Sn2GeSi (space group R3m) (-1.2% uniaxial strain along [11-20]) was studied in DFT (PBE), where its volume equals 28.8 Å³/atom.
ordered WS1.5Se0.5 (space group P-3m1) was studied in SevenNet-0 (machine-learned potential) (remark: doubtful: it includes the strain energy of another functional's geometry), where its energy relative to the P3m1 ordering equals 1.203 meV atom⁻¹.
Within B3LYP, As2O3 (space group Pccn) is found to have a computed lowest direct bandgap of 4.493 eV. Measurements on As2O3 (monoclinic, P21/c) find a band gap of 4.0 eV.
Within MACE-MPA-0 (machine-learned potential), IrRu5 (space group P-6m2) (+1.6% uniaxial strain along [1-100]) is found to have a strain-induced change in total energy of 6.324 meV atom⁻¹ and a uniaxial normal stress (compression negative) of 8.945 GPa.
O3SrTi (space group P4mm) was studied in PBE0, where its computed energy band gap equals 4.04 eV. In the lab, O3SrTi (Pm-3m) shows a band gap of 3.2 eV (298 K).
Within DFT (PBEsol), CuI3Li2 (space group P-3m1) is found to have a second-order elastic constant C13 of 18.27 GPa, a second-order elastic constant C33 of 50.76 GPa and a second-order elastic constant C44 of 14.86 GPa.
rock-salt SSn was studied in DFT-LDA, where its G_VRH equals 35.83 GPa, its Young's modulus (Voigt–Reuss–Hill average) equals 91.04 GPa, its second-order elastic constant C11 equals 168.0 GPa, its second-order elastic constant C12 equals 15.08 GPa, its second-order elastic constant C44 equals 20.39 GPa and its Poisson's ratio (Voigt–Reuss–Hill average) equals 0.270. When SSn (Pnma) is measured, the shear modulus is 23.11 GPa (polycrystal, 97% dense, ultrasonic speeds), the Young's modulus is 39.6 GPa (ultrasonic pulse echo) and the Poisson's ratio is 0.37 (ultrasonic pulse echo).
51R-CSi (space group R3m) (-0.8% biaxial strain in the (0001) plane) was studied in DFT (PBE), where its lattice parameter a equals 3.070 angstrom, its cell length c equals 129.3 angstrom, its ρ equals 3.218 g/cm3, its ⟨dNN⟩ equals 1.883 angstrom, its min. Si–1NN distance equals 1.882 angstrom and its longest Si–X distance (X = first-shell neighbor) equals 1.902 angstrom. Experimentally, unstrained CSi (51R, R3m) has a = 3.08, c = 129 Å and a density of 3.218 g/cm³ (300 K).
Within DFT-LDA, PdPtSTe (space group Pmm2) (remark: doubtful) is found to have a N(E) within ~0.2 eV of EF of 0.165 states/eV per atom.
Within DFT (PBEsol), alpha-LiAlO2 (space group R-3m) (+2.4% biaxial strain in the (0001) plane, other dimensions held) is found to have a static relative permittivity of 13.2.
Within PBE+D3, ordered Sn1.5Ge0.5C (space group Cmc2_1) is found to have a computed energy band gap of 0.00 eV.
tetragonal perovskite O3PbTi was studied in rev-vdW-DF2, where its volume equals 12.8 Å³/atom. Measurements on it find a volume of 12.67 Å³/atom (158 K, diffraction).
Within revPBE, VMo2TaC4 (space group R3m) is found to have a N(E) within ~0.2 eV of EF of 0.509 states/eV per atom.
Within optB88-vdW, AlBaHSi (space group P3m1) is found to have an E_form of -0.54 eV/atom.
S6Sn2Ti (space group P-3m1) (+1.6% biaxial strain in the (0001) plane, other dimensions held) was studied in PBE+D3(BJ), where its ⟨dNN⟩ equals 2.542 angstrom, its min. Sn–1NN distance equals 2.574 angstrom and its longest Sn–X distance (X = first-shell neighbor) equals 2.575 angstrom.
hexagonal Ge2Sb2Te5 was studied in r2SCAN+rVV10 (remark: doubtful: it includes the strain energy of another functional's geometry), where its E_form equals -0.07 eV/atom. Experiment gives it a formation enthalpy of -96.16 kJ/mol (layered tetradymite-like, 298 K, silver-saturated, extrapolated from 455-505 K, EMF of galvanic cells).
B5InN3P3 (space group Amm2) was studied in DFT-LDA (remark: doubtful: it includes the strain energy of another functional's geometry), where its E_form equals -0.12 eV/atom.
Cl2CuF2Sb (space group Pmn2_1) was studied in PBEsol+D3(BJ) (remark: doubtful: it includes the strain energy of another functional's geometry), where its E_form equals -1.22 eV/atom.
Within DFT (PBE), NbO8ScSi2 (space group I-4m2) is found to have an average electron effective mass of 2.05 m_e.
ordered Ta0.75Nb0.25C (space group P2/m) was studied in DFT (PBE), where its volume equals 11.2 Å³/atom.
Within CHGNet 0.3.0 (machine-learned potential), F6Na2Ni (space group Fm-3m) is found to have a bulk modulus K of 37 GPa.
Within DFT (PBEsol), FeNiO3 (space group R32) is found to have a N(E) within ~0.2 eV of EF of 0.691 states/eV per atom and a largest on-site spin moment of 2.118 Bohr magnetons.
Within HSE06 hybrid DFT, ordered W0.5Mo0.5SSe (space group P-6m2) (+3% biaxial strain in the (0001) plane) is found to have a computed energy band gap of 0.25 eV. Measurements on W0.5Mo0.5SSe (alloy, P63/mmc) find an optical gap of 1.74 eV (nanostructure, UV-Vis absorbance).
Within MACE-MPA-0+D3(BJ) (machine-learned potential), Mg2Zn5O7 (space group R3m) is found to have an E_form of -1.93 eV/atom.
Within rigid-ion Morse (force field), argutite (GeO2) (-1.5% biaxial strain in the (001) plane) is found to have a strain-induced change in total energy of 7.004 meV atom⁻¹ and a ⟨σ∥⟩ (tension positive) of -8.185 GPa.
Fe2SSe (space group P-6m2) was studied in r2SCAN+SOC, where its N(E) within ~0.2 eV of EF equals 0.876 states/eV per atom and its mean magnitude of the group velocity on the Fermi surface equals 2.635 10⁵ m/s.
Ge2RuSi2Zr (space group C2) (-2% uniaxial strain along [010]) was studied in DFT (PBEsol), where its longest Zr–X distance (X = first-shell neighbor) equals 2.781 angstrom and its average strain perpendicular to the loading direction equals 0.611 %.
Within DFT (PBE), ordered Hf0.5Zr0.25Ti0.25O2 (space group Cm) (-1.5% uniaxial strain along [001]) is found to have an average electron effective mass of 1.04 m_e.
Within PET-OMAD-S (machine-learned potential), Ge10SiSn (space group Pm) is found to have a bulk modulus K of 62 GPa.
Within r2SCAN meta-GGA, SiSn3Zr5 (space group P6_3/mcm) is found to have a volume of 21.3 Å³/atom.
K2NaAlF6 (space group Fm-3m) (+1% biaxial strain in the (111) plane) was studied in HSE03, where its computed energy band gap equals 9.00 eV.
HgSTe2Zn2 (space group P3m1) was studied in DFT (PBEsol), where its E_form equals -0.32 eV/atom.